Simulation summary

DFT-PBEsol gives Fe2Cu3Ge [P63/mmc] a mean density of states in a window of roughly ±0.4 eV centred on E_F of 0.621 states/eV per atom, a spin polarisation in the vicinity of the Fermi level of -47.49 % and a maximum spin magnetic moment on a single atom of 2.571 μB. PET-OMat-S (machine-learned potential) predicts that Cd3Zn2Se3Te2 [Cm] (under uniaxial strain of -1.5% in the [100] direction) has an elastic strain energy of 1.217 meV atom⁻¹ and a uniaxial stress (tension positive) of -0.850 GPa. WC predicts that NbMn2Ga [Fm-3m] (with the lattice vectors of MoMn2Ga) has a magnetic moment per atom of 0.5 Bohr magnetons per atom. DFT-PBEsol predicts that CaMgPd2Si2 [P-3m1] has a theoretical electronic band gap of 0.0 eV. PBEsol+DMFT gives VTi5C6 [C2/m] a theoretical electronic band gap of 0.0 eV. DFT-r2SCAN predicts that CrB-type WB ((001) biaxial strain, ε = +2.4%) has a distance from tungsten to the furthest atom in its first coordination sphere of 2.558 Å and a strain along the (001) plane normal of -2.054 %. r2SCAN+D3(BJ) gives Ba4Hf3Se10 [I4/mmm] an electron effective mass m* of 0.23 m_0. DFT-PBEsol gives Mg6RhPt5 [Cmmm] (-3% uniaxial strain along [010]) a mean density of states in a window of roughly ±0.4 eV centred on E_F of 0.279 states/eV per atom, an elastic strain energy of 3.271 meV atom⁻¹ and a uniaxial stress (tension positive) of -2.685 GPa. DFT-HSE06 gives GeBi2Te4 [I-4m2] a theoretical min. direct gap of 0.169 eV. In experiments on GeBi2Te4 (alloy, R-3m), the band gap is 0.18 eV (10 K, photon-energy-dependent ARPES). DFT-HSE06 predicts that RbKCdO2 [I4mm] ((001) biaxial strain, ε = -1.5%) has a strong-absorption onset (α = 10 μm⁻¹) of 4.204 eV, an optical reflectivity at a wavelength of 589 nm of 8.044 %, a refractive index n (λ = 589 nm) of 1.792, a k (589 nm) of 0.000, a refractive index n (λ = 193 nm) of 1.807 and a k (193 nm) of 0.925. PET-OMAD-S (machine-learned potential) predicts that PbCdSnS3 [P3m1] has a lowest ω_opt(Γ) (< 0 if imaginary) of 53.08 cm^-1. PET-OMat-S (machine-learned potential) predicts that MgLu2S3 [P-3m1] has a lowest ω_opt(Γ) (< 0 if imaginary) of 96.61 cm^-1.